Simulation summary

According to GAM, NbCo4Mo5 (P4/mmm) has a mean atomic volume of 14 Å³ per atom.

At the GGA-PBEsol level, V2IrNi2Si4 (P3m1) (-2% uniaxial strain along [0001]) shows a mean atomic volume of 14 Å³ per atom.

In experiments on unstrained PbO (Pbcm), the refractive index is 2.61 (mineral optics). At the AK13 level, beta-PbO (Pbcm) (+2% uniaxial strain along [010]) shows a photon energy at which the absorption coefficient reaches 10 μm⁻¹ of 3.539 eV, a R at 589 nm of 17.63 %, an optical constant n at 589 nm of 2.447, a k at 589 nm of 0.000, an optical constant n at 193 nm of 2.062 and a k at 193 nm of 1.468.

According to r2SCAN meta-GGA, MnPd3PtNi3 (P-4m2) (remark: doubtful) has an average DOS within approximately ±0.2 eV of the Fermi level of 0.879 states/eV per atom, a spin polarisation near the Fermi level of -55.99 % and a highest spin moment of any atom of 3.912 μB.

At the HSE06 hybrid DFT level, Cd7Se6Te (R3m) shows a calculated band-gap energy of 0.8 eV.

According to WC, Cs3MoO3H3 (R3) (+2% uniaxial strain along [1-100], other dimensions held) (remark: doubtful) has a directional harmonic mean hole mass ⟨1/mh*⟩⁻¹ of 8.717 m0.

As measured, NaAuCl4 (P21/c) has a volume of 26.29 Å³/atom (diffraction). According to MACE-MPA-0 (machine-learned potential), NaAuCl4 (C2/c) has a mean atomic volume of 29 Å³ per atom.

According to GGA-PBEsol, Ni7PtAl4 (Pm) has an average DOS within approximately ±0.4 eV of the Fermi level of 0.594 states/eV per atom.

According to HSE06 hybrid DFT, ScAl2BN4 (R3m) has a calculated direct band gap of 4.299 eV and a directional harmonic mean hole mass ⟨1/mh*⟩⁻¹ of 0.683 m0.

According to WC, CoNi4Ag3 (P4mm) (biaxially strained by +3% in the (100) plane) has a total magnetic moment per atom of 0.5 Bohr magnetons per atom.

According to QSGW, PbPtO3 (Cmcm) has a calculated band-gap energy of 1.9 eV.

According to r2SCAN+rVV10, KMn2Cl7 (Cmmm) (remark: not the ground state) has a total magnetic moment per atom of 0.8 Bohr magnetons per atom.

In the lab, unstrained InP (F-43m) shows a volume of 25.27 Å³/atom (diffraction). At the GFN1-xTB (tight binding) level, B1 InP (biaxially strained by -0.5% in the (001) plane) shows a mean atomic volume of 20 Å³ per atom.

According to HSE06 hybrid DFT, Ca3GeO5 (P-43m) (-1.5% biaxial strain in the (001) plane, other dimensions held) has an average nearest-neighbour interatomic distance of 2.024 Å, a shortest center-to-vertex distance in the O coordination polyhedron of 1.731 Å and a longest O bond length in the first coordination shell of 2.612 Å.

According to r2SCAN meta-GGA, Ru6CoAu (Pm-3) (in the unit cell of Ru6CoCu) has a R at 589 nm of 71.02 %, an optical constant n at 589 nm of 2.718, a k at 589 nm of 4.868, an optical constant n at 193 nm of 0.808 and a k at 193 nm of 2.331.

According to PBEsol+DMFT, Fe6CoSi (P4/mmm) (biaxially strained by +1% in the (110) plane) has a largest persistent d-electron local moment in the paramagnet of 2.111 μB and a largest unscreened (instantaneous) d-shell local moment of 2.464 μB.

At the GGA-PBEsol level, Cd4PbS3Te2 (Cm) shows a formation energy of -0.4 eV per atom.

When C8H6N2O2S4 (P-1) is measured, a = 4.733, b = 5.627, c = 10.879 Å (single crystal, 298 K, single-crystal X-ray diffraction, on the paper's own axes). According to HSE06+D3, C8H6N2O2S4 (P-1) (at 6 GPa) has an a of 4.421 Å, a lattice constant b of 5.344 Å, a unit-cell edge length c of 9.393 Å, a mass density of 2.209 g cm⁻³, an average nearest-neighbour interatomic distance of 1.288 Å and a shortest center-to-vertex distance in the S coordination polyhedron of 1.623 Å.

According to r2SCAN meta-GGA, Pd3In2Sn3 (R-3m) (at p = 20 GPa) has an a of 6.131 Å, a unit-cell edge length c of 12.86 Å, a mass density of 10.77 g cm⁻³, an average nearest-neighbour interatomic distance of 2.780 Å, a shortest center-to-vertex distance in the In coordination polyhedron of 2.780 Å and a longest In bond length in the first coordination shell of 2.780 Å.

At the r2SCAN meta-GGA level, Cu2GaAlS2Se2 (C2) shows an a of 7.706 Å, a lattice constant b of 10.79 Å, a unit-cell edge length c of 5.438 Å, a mass density of 4.621 g cm⁻³, an average nearest-neighbour interatomic distance of 2.315 Å and a conventional unit cell angle β of 134.9 degrees.

At the EAM (force field) level, Pt3Cu3Al2 (Pmmm) (remark: doubtful: it relaxed to a cell whose proportions differ from the given one's by over 8%) shows a mean atomic volume of 14 Å³ per atom.

According to SevenNet-l3i5 (machine-learned potential), ZrRhGa (P-62m) has an elastic stiffness coefficient c44 of 27.25 GPa, a polycrystalline Poisson's ratio ν (Hill average) of 0.428, a vL (polycrystal) of 4.516 km/s, an aggregate shear-wave velocity VS of 1.606 km/s and a Debye temperature from elastic constants of 210.6 K.

According to rev-vdW-DF2, S (Cmcm) (at p = 1.5 GPa) (remark: doubtful) has a me* of 0.57 m0.

At the r2SCAN+rVV10 level, Al3In4N4P3 (Imm2) shows a formation energy of -0.4 eV per atom.

At the r2SCAN+D3(BJ) level, Re3S4Se2 (P3m1) shows an average DOS within approximately ±0.2 eV of the Fermi level of 0.905 states/eV per atom.

According to r2SCAN meta-GGA, V3Mn4Ge (R-3m) (remark: doubtful) has a total magnetic moment per atom of 0.6 Bohr magnetons per atom.

According to WC, LuCo5 (P6/mmm) has an average DOS within approximately ±0.2 eV of the Fermi level of 1.578 states/eV per atom, a spin polarisation near the Fermi level of -78.25 % and a highest spin moment of any atom of 1.539 μB.

At the PET-OMAD-S (machine-learned potential) level, Si4CSn2Ge (P1) (remark: doubtful: it relaxed to a cell whose proportions differ from the given one's by over 8%) shows a Hill shear modulus of 21.17 GPa, a VRH-averaged elastic modulus E of 56.94 GPa, a maximum phonon frequency at Γ (simulation cell) of 815.1 cm⁻¹, an E_rel (reference: Cm ordering, 100% unlike pairs) of -82.62 meV/atom, a polycrystalline Poisson's ratio ν (Hill average) of 0.345 and a vL (polycrystal) of 4.394 km/s.

According to r2SCAN meta-GGA, Au3VTe4 (P-42m) has a mass density of 8.662 g cm⁻³, an average nearest-neighbour interatomic distance of 2.644 Å, an a of 6.091 Å, a unit-cell edge length c of 5.954 Å and an average nearest-neighbor distance at the 4-coordinate V site of 2.547 Å.

According to GGA-PBEsol, TaPt2S4Te2 (C2/m) (biaxially strained by +4.5% in the (001) plane) has a mean atomic volume of 23 Å³ per atom.

According to LDA+SOC, YPt2Ge2 (P4/nmm) (in the unit cell of UPt2Ge2) has an average DOS within approximately ±0.2 eV of the Fermi level of 0.526 states/eV per atom.

According to MS2, RuAgCu2 (P2/m) (biaxially strained by +3.6% in the (001) plane) has an average DOS within approximately ±0.2 eV of the Fermi level of 0.503 states/eV per atom and a Fermi velocity averaged over the Fermi surface of 4.557 10⁵ m/s.